Computed values

Q: What does PBE give for Ag1 Mo3 (space group P4/mmm) (remark: without LO-TO splitting)?
A: The highest phonon wavenumber at q = 0 (without LO–TO splitting) is 250 cm⁻¹.

Q: What does PBEsol give for 2H delafossite silver indium oxide (remark: without LO-TO splitting)?
A: The highest phonon wavenumber at q = 0 (without LO–TO splitting) is 640 cm⁻¹.
As measured, AgInO2 (3-layer polytype, R-3m) has a highest zone-centre phonon of 614 cm⁻¹ (powder, Raman).

Task: estimate the PBEsol result for TaRhCoAl (space group P4mm) (remark: without LO-TO splitting).
Answer: highest phonon wavenumber at q = 0 (without LO–TO splitting) 342 cm⁻¹

Task: estimate the PBEsol result for Ru2 Si2 Y1 (space group I4/mmm) (remark: without LO-TO splitting).
Answer: highest phonon wavenumber at q = 0 (without LO–TO splitting) 403 cm⁻¹

Task: estimate the MACE-MPA-0 (machine-learned potential) result for B2 TiRu (space group Pm-3m) (+1% biaxial strain in (001), no Poisson relaxation) (remark: without LO-TO splitting).
Answer: highest phonon wavenumber at q = 0 (without LO–TO splitting) 199 cm⁻¹

Task: estimate the PBEsol result for zinc-blende cadmium sulphide (space group F-43m) (remark: without LO-TO splitting).
Answer: highest phonon wavenumber at q = 0 (without LO–TO splitting) 235 cm⁻¹
Measurements on CdS (F-43m) find a highest zone-centre phonon of 246 cm⁻¹ (film, 4.1 nm, 100 K, in situ resonant Raman).

Q: What does PET-OMAD-S (machine-learned potential) give for rock-salt sodium iodide (at p = 0.5 GPa) (remark: without LO-TO splitting)?
A: The highest phonon wavenumber at q = 0 (without LO–TO splitting) is 122 cm⁻¹.
As measured, NaI (Fm-3m) has a highest zone-centre phonon of 115 cm⁻¹ (film, far-infrared transmission).

Task: estimate the MACE-MPA-0 (machine-learned potential) result for B2 YMg (space group Pm-3m) (remark: without LO-TO splitting).
Answer: highest phonon wavenumber at q = 0 (without LO–TO splitting) 209 cm⁻¹

Q: What does PBE give for Li1 Mg1 (space group P-6m2) (remark: without LO-TO splitting)?
A: The highest phonon wavenumber at q = 0 (without LO–TO splitting) is 308 cm⁻¹.

Task: estimate the PBEsol result for rock-salt SnTe (space group Fm-3m) (at 1.5 GPa) (remark: without LO-TO splitting).
Answer: highest phonon wavenumber at q = 0 (without LO–TO splitting) 47 cm⁻¹
As measured, SnTe (rock salt, Fm-3m) at ambient pressure has a zone-centre TO phonon of 3.2 meV (4 K).

Task: estimate the r2SCAN result for CaF2-type nickel disilicide (at p = 8 GPa) (remark: without LO-TO splitting).
Answer: highest phonon wavenumber at q = 0 (without LO–TO splitting) 363 cm⁻¹

Task: estimate the PET-OMat-S (machine-learned potential) result for B2 RuAl (space group Pm-3m) (remark: without LO-TO splitting).
Answer: highest phonon wavenumber at q = 0 (without LO–TO splitting) 305 cm⁻¹

Q: What does PBEsol give for LiAg2Al (space group Fm-3m) (remark: without LO-TO splitting)?
A: The highest phonon wavenumber at q = 0 (without LO–TO splitting) is 368 cm⁻¹.

Task: estimate the BLYP result for tungsten phosphide (space group I41md) (remark: without LO-TO splitting).
Answer: highest phonon wavenumber at q = 0 (without LO–TO splitting) 423 cm⁻¹

Q: What does PBE give for Mo1 Sb1 (space group P-6m2) (remark: without LO-TO splitting)?
A: The highest phonon wavenumber at q = 0 (without LO–TO splitting) is 243 cm⁻¹.

Q: What does PBEsol give for As3 Na1 (space group R-3m) (remark: without LO-TO splitting)?
A: The highest phonon wavenumber at q = 0 (without LO–TO splitting) is 342 cm⁻¹.